DFT results

At the HSEsol level, RbYCr2O6 (P4/mmm) (-3.6% uniaxial strain along [100], other dimensions held) shows a largest spin moment on one atom of 1.772 μB.
At the PBEsol level, trigonal TaSiC2 (P3m1) (external pressure of 6 GPa) shows a change in volume of -2.664 %.
At the r2SCAN level, hexagonal Ir6MoSi6 (P6/mmm) shows a density of states within about 0.4 eV of the Fermi level of 0.322 states/eV per atom, a spin polarisation near the Fermi level of 35.29 % and a largest spin moment on one atom of 1.575 μB.
Experiment gives Li2AuSn (F-43m) at ambient pressure a volume of 16.68 Å³/atom (diffraction). At the PBEsol level, Li2AuSn (F-43m) (at 4.5 GPa) shows a volume of 15.8 Å³/atom.
At the PBE+D3(BJ) level, rhombohedral Cd2I3Cl (R-3m) shows a lattice constant a of 8.291 Å, a lattice constant c of 20.29 Å, a density of 5.289 g/cm³, a mean distance to the nearest neighbour of 2.877 Å, a shortest distance from I to its first shell of neighbours of 2.967 Å and a longest distance from I to its first shell of neighbours of 2.975 Å.
At the PET-OMat-S (machine-learned potential) level, tetragonal AgGa2S4 (I4/mmm) (remark: without LO-TO splitting) shows a top optical phonon of 402 cm-1.
According to PBEsol, monoclinic GaAl2PAs2 (Cm) has a lattice constant a of 13.13 Å, a lattice constant b of 3.963 Å, a lattice constant c of 5.597 Å, a density of 3.837 g/cm³, a mean distance to the nearest neighbour of 2.396 Å and a β of the conventional cell of 115.2 °.
At the r2SCAN level, monoclinic Ta5NbN3 (Cm) (+1% biaxial strain parallel to (001)) shows a density of states within about 0.2 eV of the Fermi level of 0.335 states/eV per atom, an energy relative to the unstrained cell of 3.572 meV/atom and a mean in-plane stress, positive in tension of 4.659 GPa.